Simulation summary

r²SCAN gives Al₃GaN₄ [P4̄3m, No. 215] a hole mass (harmonic mean over directions) of 0.642 m_e.
r²SCAN predicts that MoWSi₄ [P2, No. 3] (biaxially strained by +3% in the (001) plane) (remark: doubtful: so small a gap may close between the k-points) has a computed band gap of 0.05 eV.
PBEsol predicts that PtRu₂ [P6̄2m, No. 189] has a resistivity times mean free path, ρλ (along c) of 4.633 10⁻¹⁶ Ω m².
PBE gives Ga₆PAs₅ [Cm, No. 8] (under biaxial strain of -2.25% in the (001) plane, other dimensions fixed) a hole mass (harmonic mean over directions) of 0.101 m_e, an energy relative to the unstrained cell of 13.21 meV/atom and a mean in-plane stress, positive in tension of -4.103 GPa.
PBE predicts that AuLi₂Cl₃ [P3̄m1, No. 164] (fixed In₂AuCl₃ cell) has a computed smallest direct gap of 1.211 eV.
PET-OMat-S (machine-learned potential) predicts that NbN [Fm3̄m, No. 225] (fixed HfN cell) (remark: without LO-TO splitting) has a highest zone-center phonon of 284 cm-1.
LDA predicts that Sn₂MoS₆ [C2/m, No. 12] has a density of states within about 0.2 eV of the Fermi level of 0.591 states/eV per atom, a largest spin moment on one atom of 0.000 μB and a spin polarisation near the Fermi level of 17.65 %.
SevenNet-l3i5+D3(BJ) (machine-learned potential) predicts that ZrSiO₄ [P6̄m2, No. 187] has a volume of 23.9 Å³/atom. Measurements on ZrSiO4 (I41/amd) find a volume of 10.94 Å³/atom (diffraction).